Calculated properties

TaNbN2 (space group No. 156), Sn-on-Nb substitution (site 1 of 4), 25% Sn / r2SCAN / length of lattice vector a 2.986 Å / lattice constant c 23.51 Å / average distance from the dopant site to its 6 nearest neighbors 2.722 Å / relative change in volume per atom 6.812 %
SrMgZn2Ge2 (space group P-3m1), (11-20) surface, 8.6 Å film / r2SCAN / surface energy σ 0.67 J/m2
AgCu2Al4 (space group I4mm) / WC / V/N 14.8 Å3/atom
Cd7S6Se (space group No. 160), Te-on-S substitution (site 2 of 6), 1 in 18 / HSE06 (remark: doubtful: it includes the strain energy of another functional's geometry) / energy of substitution 0.54 eV
double perovskite LiLa2SbO6, (010) surface plane, 5.7 Å film / PBEsol / ionization potential (IP) 5.46 eV
Nb5Mo4Al (space group No. 123) / r2SCAN / V/N 16.7 Å3/atom
Hf4TiN5 (space group No. 87), (110) surface plane, 19.9 Å film / SevenNet-l3i5 (machine-learned potential) / surface energy σ 1.94 J/m2
palmierite-type Sr3V2O8, Ir-on-Sr substitution (10-fold site), 1 in 6 / r²SCAN+D3(BJ) / total magnetization of the cell 3 Bohr magnetons
SrSiF (space group No. 12) / HSEsol / theoretical band-gap energy 0.85 eV
Sn3Ge8C3 (space group No. 8), neutral Sn vacancy (site 2 of 3), 42-atom cell / r2SCAN / near-Fermi-level density of states (DOS, window half-width ≈ 0.4 eV) 0.140 states/eV per atom
post-perovskite MgGeO3 (space group No. 63), (110) surface plane, 10.8 Å film / HSE06 / theoretical smallest direct gap 3.862 eV [observed: bulk MgGeO3 (Pbca): optical gap 5.68 eV (polycrystal, 295 K, diffuse reflectance)]
Ba2Zn4InGe3 (space group No. 115), neutral interstitial N atom, 30-atom cell, from the pure elements / HSE06 (remark: doubtful: it includes the strain energy of another functional's geometry) / formation energy 1.30 eV